DFT results

Q: What does r2SCAN give for InPt2Hf2 (space group P42/mnm)?
A: The volume is 19.1 Å³/atom.

Q: What does r2SCAN+rVV10 give for Ni4YCs2Ge4 (space group I4/mmm)?
A: The net magnetic moment is 0.00 μB/atom.

Task: estimate the r2SCANh result for GaCuSeS (space group I212121).
Answer: theoretical least direct gap 1.66 eV, density 5.05 g/cm³ and energy above competing phases 8 meV/atom
In the lab, GaCuSeS (I-42d) shows an optical gap of 1.92 eV (absorption).

Task: estimate the HSE06 result for ordered Hg0.25Zn0.75S (space group Pmn21).
Answer: theoretical least direct gap 2.41 eV

Task: estimate the r2SCAN result for Ga5V4O16(AsO4)·H2O (space group P1).
Answer: formation energy -2.05 eV/atom

Task: estimate the an optimally tuned hybrid (PBE-based, with a spin-orbit correction) result for KSnOF3 (space group Pnma).
Answer: theoretical excess of the least direct gap over the band gap, by the optimally tuned hybrid 0.00 eV

Q: What does r2SCAN give for NiCo2Mn2Sb2 (space group Pmn21)?
A: The density is 8.46 g/cm³, the cohesive energy is 3.89 eV/atom and the states at Fermi level is 0.228 per eV per atom.

Q: What does PBEsol ΔSCF, scaled to measurement give for HfMgGdRb3O6 (space group P-6c2)?
A: The estimated energy of Ce³⁺'s lowest 4f-5d absorption is 2.23 eV.

Task: estimate the HSE06 result for olivine-type ScLiSiO4.
Answer: theoretical band gap 6.65 eV

Q: What does r2SCAN give for W2Ta2As (space group P4/nmm)?
A: The formation energy is -0.24 eV/atom.

Task: estimate the r2SCAN result for Pt3Zr2Y3 (space group P63/mcm).
Answer: formation energy -1.01 eV/atom

Task: estimate the PBEsol result for HfGa (space group Cmcm).
Answer: density 11.37 g/cm³, energy above competing phases -26 meV/atom and states at Fermi level 0.50 per eV per atom

Q: What does HSE06+D3 give for Cd(OH)F (cadmium hydroxyfluoride) (space group Pnma)?
A: The volume is 11.9 Å³/atom.

Q: What does r2SCAN+U give for BiCoO3 (bismuth cobaltite) (space group P21/m)?
A: The volume is 12.4 Å³/atom.

Task: estimate the r2SCAN result for Pt7Ti (space group I4/mmm).
Answer: density 19.32 g/cm³, energy above competing phases 26 meV/atom, cohesive energy 6.06 eV/atom and states at Fermi level 0.86 per eV per atom

Q: What does r2SCAN+U+rVV10 give for Cu3ScO6 (space group Cmmm)?
A: The volume is 10.1 Å³/atom.